crystal, space group, system, observed, theory, remark, me* [m_0]
ScLaCaO4, I4mm, -, -, GGA-PBEsol, -, 0.69
HfZrPb2O6, R3m, -, -, WC, -, 0.35
ZnHgH3F, Amm2, -, -, PBE+D3(BJ), -, 0.35
monoclinic tungsten trioxide, P2_1/c, uniaxially strained by +1% along [010], "unstrained WO3 (P21/c): electron mass = 0.9 m_e (298 K, approximate value)", GGA-PBEsol, -, 0.35
Mg4CBr4, I4/mmm, -, -, LDA, -, 0.12
α-PbO2-type GeO2, Pbcn, -, -, GGA-PBEsol, -, 0.18
MgSnO2, Aem2, -, -, GLLB-SC, -, 0.44
monoclinic NaOH, P21/m, -, -, r²SCAN, -, 0.51
InAlO3, P63/mmc, -0.75% biaxial strain in the (0001) plane, -, r²SCAN, -, 0.30
SnTiPbSrO6, P4mm, -, -, GGA-PBEsol, doubtful, 0.70
molybdenum trioxide, -, "isolated sheet, +0.75% in-plane biaxial strain", -, PBE+SOC, -, 0.63
Ni3ZnO4, R-3m, -, -, GGA-PBEsol, -, 1.16
Ca2Cs2Cl5Br, Cmmm, -, -, r²SCAN, -, 0.70
Ge4SSe3, Pm, -, -, GLLB-SC, -, 0.27
BiNbLi2O6, R-3, "+2.25% biaxial strain parallel to (0001), zero out-of-plane strain", -, SCAN, -, 0.67
PbBeF4, Pnma, -, -, r²SCAN, -, 0.81
SnSiC2, P3m1, uniaxially strained by -2% along [0001], -, r²SCAN, -, 0.39
cubic SrTiO3, Pm-3m, +1% biaxial strain in the (001) plane, "SrTiO3 (Pm-3m): electron mass = 1.8 mₑ (roughly, a density-of-states mass, at light doping, below 9 K, from the electronic specific heat, on Nb-doped single crystals)", GGA-PBE, -, 0.59
Ga2Al2SiO8, C2/m, -, -, GGA-PBE, -, 0.36
WMoSe2Te2, P-6m2, +1.2% biaxial strain in the (0001) plane, -, r2SCAN+rVV10, -, 0.65
14H-silicon carbide, -, "+3% biaxial strain parallel to (0001), zero out-of-plane strain", "unstrained SiC (α, P63mc): electron mass = 0.6 m_e (averaged effective mass)", GGA-PBE, doubtful: the result may have an error that comes from the set-up or the analysis, 0.46
PbAl2HfO6, Imm2, -1% biaxial strain in the (010) plane, -, GGA-PBE, -, 1.12
hexagonal lanthanum oxide, -, -2% biaxial strain parallel to (0001), -, PBE+D3(BJ), -, 1.36
GeSb2S2Te2, -, isolated sheet, -, r²SCAN, -, 0.13
Tl2Cs2BrCl5, I4mm, uniaxially strained by -1.2% along [100], -, GGA-PBEsol, doubtful, 0.25
MgLaYO4, I4mm, at 2 GPa, -, r²SCAN, -, 0.54
MgPb2Se2Te, P-3m1, uniaxially strained by +2.4% along [0001], -, vdW-DF-C09, -, 0.22
W2SSe3, -, "isolated sheet, -0.8% in-plane uniaxial strain perpendicular to the shortest lattice vector", -, r²SCAN, -, 0.34
Al3GaN4, Cm, -, -, GGA-PBEsol, -, 0.27
Ga4TeSeS2, P3m1, -, -, PBE+D3(BJ), doubtful: the gap is so narrow that the bands may be inverted, 0.15
InB3Al2N6, P3m1, -, -, LDA, -, 0.96
matlockite-type SrFCl, -, "+2.4% biaxial strain parallel to (001), zero out-of-plane strain", -, GGA-PBEsol, -, 0.45